Computed values

Calculations on CdSiP2 [I-42d] (at 2 GPa) with PBE0 yield a calculated smallest valence-to-conduction band gap at the same k-point of 2.628 eV. Experimentally, CdSiP2 (I-42d) at ambient pressure has a smallest direct gap of 2.71 eV (300 K, reflectance spectra).

With DFT-HSE06, we obtain for CdZn5S4Se2 [No. 156] a calculated smallest valence-to-conduction band gap at the same k-point of 1.845 eV.

With PBEsol+D3(BJ), we obtain for Ga4TeSeS2 [No. 160] a calculated smallest valence-to-conduction band gap at the same k-point of 0.405 eV.

Calculations on lanthanum indate (LaInO3) [No. 194] with DFT-HSE06 yield a calculated smallest valence-to-conduction band gap at the same k-point of 3.987 eV.

With r2SCANh, we obtain for KAlS2 [P-4m2] a calculated smallest valence-to-conduction band gap at the same k-point of 3.254 eV.

Calculations on Ruddlesden-Popper strontium orthotitanate [No. 139] with TASK yield a calculated smallest valence-to-conduction band gap at the same k-point of 2.962 eV.

With DFT-HSE06, we obtain for CsZnTlF4 [No. 107] (uniaxial [001] strain of +3%, laterally clamped) a calculated smallest valence-to-conduction band gap at the same k-point of 5.685 eV.

With AM05, we obtain for Bi2TaNbO8 [No. 3] a calculated smallest valence-to-conduction band gap at the same k-point of 2.308 eV.

Calculations on WZ aluminum arsenide (under 2 GPa pressure) with GAM yield a calculated smallest valence-to-conduction band gap at the same k-point of 1.847 eV. As measured, AlAs (zincblende, F-43m) at ambient pressure has a smallest direct gap of 2.95 eV (300 K).

With HISS, we obtain for SnGe5N8 [No. 216] (ε_biax = +0.8% in the (001) plane) a calculated smallest valence-to-conduction band gap at the same k-point of 3.850 eV.

Calculations on Si [P21/m] with DFT-HSE06 yield a calculated smallest valence-to-conduction band gap at the same k-point of 0.828 eV. Experiment gives Si (Fd-3m) a smallest direct gap of 3.4 eV (298 K, at Γ).

With PBE0-1/3, we obtain for Rh2O3(II)-type indium oxide a calculated smallest valence-to-conduction band gap at the same k-point of 4.107 eV. Experimentally, In2O3 (bixbyite, Ia-3) has a band gap of 2.9 eV.

With GW (G₀W₀@PBEsol), we obtain for delafossite CuInO2 [R-3m] (-0.5% uniaxial strain along [0001]) a calculated smallest valence-to-conduction band gap at the same k-point of 1.954 eV.

With r2SCAN0+SOC, we obtain for In2GaAuO6 [No. 2] (using the ScIn2AuO6 cell parameters) a calculated smallest valence-to-conduction band gap at the same k-point of 4.300 eV.

Calculations on MgRuO4 [Pnc2] with DFT-HSE06 (remark: doubtful: it relaxed to a cell whose proportions differ from the given one's by over 8%) yield a calculated smallest valence-to-conduction band gap at the same k-point of 1.097 eV.

With GW (G₀W₀@LDA), we obtain for fluorite-type SrCl2 [Fm-3m] (-1.2% biaxial strain in the (111) plane) a calculated smallest valence-to-conduction band gap at the same k-point of 7.933 eV. Experimentally, unstrained SrCl2 (Fm-3m) has a band gap of 7.5 eV (Cl K and L2).

Calculations on Mg4STe3 [Cm] (+2% biaxial strain in the (001) plane, other dimensions held) with rMS-RPBEl yield a calculated smallest valence-to-conduction band gap at the same k-point of 2.335 eV.

With optB88-vdW, we obtain for gallium antimonate (GaSbO4) [No. 12] a calculated smallest valence-to-conduction band gap at the same k-point of 1.665 eV.

With DD-RSH-CAM, we obtain for BeCd3Te4 [No. 38] a calculated smallest valence-to-conduction band gap at the same k-point of 2.068 eV.

Calculations on NaInSe2 [No. 160] with r2SCAN+D3(BJ) yield a calculated smallest valence-to-conduction band gap at the same k-point of 1.626 eV.

Calculations on KCl2 [I4/mmm] with r2SCAN+D3(BJ)-ATM yield a calculated smallest valence-to-conduction band gap at the same k-point of 2.833 eV.

With DFT-HSE06, we obtain for RbNa2Bi [No. 225] a calculated smallest valence-to-conduction band gap at the same k-point of 0.405 eV.

Calculations on CsVN2 [No. 227] with LAK yield a calculated smallest valence-to-conduction band gap at the same k-point of 0.868 eV.

Calculations on La2AsN [No. 123] with DFT-r2SCAN (remark: doubtful: the gap is so narrow that the bands may be crossed or inverted) yield a calculated smallest valence-to-conduction band gap at the same k-point of 0.024 eV.